At the MACE-MPA-0 (machine-learned potential) level, Pb2 S1 Se1 in P21/m, no. 11 shows a cell volume per atom of 28.7 Å³ per atom.
At the SevenNet-l3i5+D3(BJ) (machine-learned potential) level, Hf1 N4 O2 Pb1 Si2 in P1, no. 1 shows a cell volume per atom of 14.2 Å³ per atom.
At the DFT-r2SCAN level, cubic CsGeI3 in Pm-3m (remark: doubtful: differences from other cells or methods may come from unequal k-meshes, smearings or other settings) shows a cell volume per atom of 42.4 Å³ per atom. Experimentally, CsGeI3 (R3m) has a volume of 42.79 Å³/atom (293 K, diffraction).
According to PET-OMAD-S (machine-learned potential), Ge1 Pt2 in P63/mmc, no. 194 (at 15 GPa) has a cell volume per atom of 14.2 Å³ per atom.
At the MACE-MPA-0 (machine-learned potential) level, O6 Pb1 Sc2 Sr1 in P4/mmm, no. 123 (at 6 GPa) shows a cell volume per atom of 13.5 Å³ per atom.
According to rev-vdW-DF2, Ge3 Se3 Sn1 Te1 in Pm, no. 6 (-3% biaxial strain in the (001) plane) has a cell volume per atom of 24.9 Å³ per atom.
According to Tersoff (force field), Ge2Si in Pmn21 (-3% uniaxial strain along [001]) has a cell volume per atom of 21.4 Å³ per atom.
According to DFT-PBE, Ga1 In3 N4 in Cm, no. 8 (-2.4% biaxial strain in the (001) plane) has a cell volume per atom of 14.5 Å³ per atom.
At the DFT (LDA) level, 3R-niobium disulfide shows a cell volume per atom of 18.0 Å³ per atom.
At the DFT-PBEsol level, TiMo2SnTe8 in C2/m shows a cell volume per atom of 27.7 Å³ per atom.
According to DFT (LDA), rock salt ytterbium telluride has a cell volume per atom of 28.0 Å³ per atom. Experimentally, it has a volume of 32.25 Å³/atom (diffraction).
According to PBE+D3(BJ), ice VIII (water) (-0.5% biaxial strain in the (001) plane) has a cell volume per atom of 6.2 Å³ per atom. In the lab, unstrained H2O (I41/amd) shows a volume of 6.20 Å³/atom (diffraction).
At the DFT-PBEsol level, titanium dioxide (TiO2) in P6222, no. 180 shows a cell volume per atom of 19.6 Å³ per atom. In the lab, TiO2 (P42/mnm) shows a volume of 10.41 Å³/atom (diffraction).
At the SevenNet-0 (machine-learned potential) level, indium monotelluride (InTe) in Fm-3m, no. 225 (-1% biaxial strain in the (001) plane) shows a cell volume per atom of 30.9 Å³ per atom. Experimentally, unstrained InTe (Fm-3m) has a volume of 29.22 Å³/atom (diffraction).
According to PET-OMAD-S (machine-learned potential), ζ′-Au5Sn (-2.25% biaxial strain in the (0001) plane) has a cell volume per atom of 17.6 Å³ per atom. Measurements on unstrained Au5Sn (R32) find a volume of 17.88 Å³/atom (diffraction).
At the DFT-PBEsol level, Hg2SnF6 in P-31m shows a cell volume per atom of 17.2 Å³ per atom.
According to DFT-PBEsol, C3 Si1 in Imm2, no. 44 has a cell volume per atom of 8.1 Å³ per atom.
According to DFT (LDA), K2 Li8 Nb1 O10 Ta1 in P1, no. 1 (-0.8% biaxial strain in the (010) plane) has a cell volume per atom of 10.2 Å³ per atom.
According to r2SCAN+rVV10, Li1 O2 Sb1 in P3m1, no. 156 (at 4 GPa) has a cell volume per atom of 14.4 Å³ per atom.
According to non-SCC DFTB (tight binding), silica (SiO2) in P1, no. 1 (-2.4% biaxial strain in the (001) plane) has a cell volume per atom of 15.6 Å³ per atom. In the lab, unstrained SiO2 (P1) shows a volume of 14.74 Å³/atom (diffraction).
According to DFT-PBEsol, Ba4 Nb2 O9 in P63/m, no. 176 (+1.6% biaxial strain in the (0001) plane) has a cell volume per atom of 17.7 Å³ per atom.
According to rev-vdW-DF2, CrFe3Tl2Se4 in P-4m2 has a cell volume per atom of 19.7 Å³ per atom.
At the r2SCAN+D3(BJ) level, I1 P1 Sb2 in P3m1, no. 156 (at 3 GPa) shows a cell volume per atom of 26.6 Å³ per atom.
At the DFT (LDA) level, Hg1 Pb1 Se2 in R3m, no. 160 shows a cell volume per atom of 28.6 Å³ per atom.